[r2SCAN+rVV10] Tl₂CdSnS₄ (I4̄2m, #121): crystallographic density Dx = 6.29 g/cm³, E_coh = 3.30 eV/atom
[HSE06] Li₂MgGeO₄ (Pc, #7): theoretical minimum direct band gap = 5.90 eV; vs observed: Li2MgGeO4 (orthorhombic Pmn2_1, Pmn21): band gap 5.47 eV (powder, 300 K, diffuse reflectance spectroscopy)
[r²SCAN] KYP₂O₆ (P3̄1c, #163): cell volume per atom = 15 Å³/atom
[r²SCAN] U₂Ni₃B (P6₃/mmc, #194): formation enthalpy = -0.2 eV/atom
[HSE06] cubic RbCaF₃: theoretical E_gap = 8.7 eV; vs observed: band gap 10.8 eV (perovskite, impurity luminescence excitation spectrum)
[r²SCAN] Ba₂Nb₃O₉ (P4/mmm, #123): cell volume per atom = 14 Å³/atom
[r2SCAN+U fit to orders, Monte Carlo] Cr₃V₁₆O₁₈F₂ (P1̄, #2), transition: Curie: Curie temperature from energy mapping = 529 K
[r2SCAN+D4] C5H5NBrCl (P-1): crystallographic density Dx = 1.95 g/cm³, energy relative to competing phases = 238 meV atom⁻¹
[r2SCANh] KNa₂BN₂ (I4/mmm, #139): theoretical E_gap = 3.1 eV
[r2SCAN+rVV10] SrCuSF (P4/nmm, #129): cell volume per atom = 16 Å³/atom; vs observed: volume 16.94 Å³/atom (diffraction)
[r2SCAN+U+rVV10] Pb₂Mn₃O₈ (C2/m, #12): crystallographic density Dx = 6.96 g/cm³, energy relative to competing phases = -3 meV atom⁻¹
[r²SCAN] CsKFe₄O₇ (P312, #149): formation enthalpy = -1.7 eV/atom
[r2SCAN+U] K₂MnSiO₅ (P2₁, #4): crystallographic density Dx = 3.26 g/cm³
[r²SCAN] ZrCuSi₂ (P4/nmm, #129): B0 = 137 GPa
[r2SCAN+D4] PCl3 (Pnma): theoretical E_gap = 3.9 eV
[HSE06] Ba3Cd2Sb4 (C2/m): theoretical E_gap = 0.0 eV
[r2SCAN+U+rVV10] Li₃Mn₂FeO₆ (C2/m, #12): net spin moment = 0.0 μ_B/atom
[PBE] CeCo₂Be₂ (I4/mmm, #139): theoretical E_gap = 0.0 eV
[r2SCAN+rVV10] ordered CsAuI₀.₅Cl₂.₅ (I4mm, #107): cell volume per atom = 32 Å³/atom
[HSE06] RbLaS₂ (R3̄m, #166): theoretical E_gap = 3.5 eV; vs observed: RbLaS2 (R-3m): optical gap 3.84 eV (at room temperature, from photoluminescence excitation spectra, on an Eu-doped single crystal)
[r²SCAN] CaPt4Ga2 (I4/mcm), no spin: cell volume per atom = 18 Å³/atom
[r2SCAN+D4] cubic CdTe: cell volume per atom = 35 Å³/atom; vs observed: volume 34.01 Å³/atom (diffraction)
[r2SCANh] Cs2Hf5O11 (C2/m): net spin moment = 0.0 μ_B/atom
[r²SCAN] AgNiF₃ (R3̄c, #167): largest local moment = 1.69 Bohr magnetons, saturation magnetization = 0.00 T, magnetic energy difference ΔE = E_other − EFM (lowest-energy other order) = -84.8 meV per magnetic atom
[r2SCAN+rVV10] NiMnN (P4/mmm, #123): crystallographic density Dx = 6.98 g/cm³, energy relative to competing phases = 251 meV atom⁻¹, E_coh = 4.58 eV/atom, N(EF) = 0.46 per eV per atom
[PBEsol+DMFT at 600 K with a fixed double counting] Y4RhC2O (P63/mmc), double counting: fixed, kelvin: 600: percentage of magnetic-ion-derived states at the poorer edge of the DMFT gap Eg, reported as 0 if Eg is zero or set by a wide band = 0.0 %
[r²SCAN] MgNb₂N₄ (Pm, #6): net spin moment = 0.0 μ_B/atom
[r²SCAN] RbTaF₆ (Fm3̄m, #225): B0 = 14 GPa
[r2SCAN+U] RbAgCrF6 (F-43m): formation enthalpy = -2.5 eV/atom
[r²SCAN] La2Fe2P2N (C2/m): crystallographic density Dx = 6.31 g/cm³, energy relative to competing phases = 67 meV atom⁻¹, E_coh = 5.22 eV/atom, N(EF) = 0.46 per eV per atom
[r²SCAN] Th₂VS₅ (C2/c, #15): net spin moment = 0.0 μ_B/atom
[r2SCAN+rVV10] Li₄SrP₂ (R3̄m, #166): cell volume per atom = 18 Å³/atom